{"formula": "BaNiTiSeS2", "sg": "Cmcm, orthorhombic", "case": "no spin", "xc": "r²SCAN", "ρ [g/cm3]": 5.19, "energy of cohesion [eV per atom]": 4.80, "density of states at the Fermi level [per eV per atom]": 0.324}
{"formula": "Co4Ga4Ge", "sg": "R-3m, rhombohedral", "xc": "r²SCAN", "formation enthalpy [eV per atom]": -0.1}
{"formula": "MnBi", "sg": "P4/nmm, tetragonal", "xc": "r²SCAN+rVV10", "mean atomic volume [Å3/atom]": 28, "measured": "MnBi (P63/mmc): volume = 24.50 Å³/atom (diffraction)"}
{"formula": "Ce2Sc2Si2N", "sg": "I4/mmm, tetragonal", "xc": "PBE", "ρ [g/cm3]": 5.03, "E_hull (compound itself excluded from the hull) [meV atom⁻¹]": -2, "energy of cohesion [eV per atom]": 5.50, "density of states at the Fermi level [per eV per atom]": 1.92}
{"formula": "NaMg3InS5", "sg": "C2/m, monoclinic", "xc": "DD-RSH-CAM with spin-orbit coupling", "computed bandgap energy [eV]": 3.7}
{"formula": "Rb5Nb4VO15", "sg": "P1", "xc": "r²SCAN+rVV10", "E_hull (compound itself excluded from the hull) [meV atom⁻¹]": 36}
{"formula": "Co2FeSb", "sg": "Fm-3m", "xc": "r²SCAN", "maximum local magnetic moment [Bohr magnetons]": 3.17, "Js [T]": 1.37, "magnitude of the spin polarization at the Fermi level [%]": 80, "energy gain of the FM state over the most stable alternative spin configuration [meV per magnetic atom]": 68}
{"formula": "K7Au2O3I3", "sg": "Amm2, orthorhombic", "xc": "HSE06", "computed bandgap energy [eV]": 3.3}
{"formula": "LaSb", "sg": "F-43m, cubic", "xc": "PBE", "formation enthalpy [eV per atom]": -0.7, "measured": "LaSb (Fm-3m): formation enthalpy = -261.1 kJ/mol (300 K, direct-reaction isoperibol calorimetry)"}
{"formula": "NaVF3", "sg": "R3c, rhombohedral", "xc": "r²SCAN+U", "net spin moment [μ_B/atom]": 0.0}
{"formula": "K4PdSn4", "sg": "C2/c", "xc": "PBE", "mean atomic volume [Å3/atom]": 36}
{"formula": "LiCl", "sg": "Pm-3n, cubic", "xc": "PBE", "computed lowest direct bandgap [eV]": 5.36, "measured": "LiCl (Fm-3m): band gap = 9.4 eV"}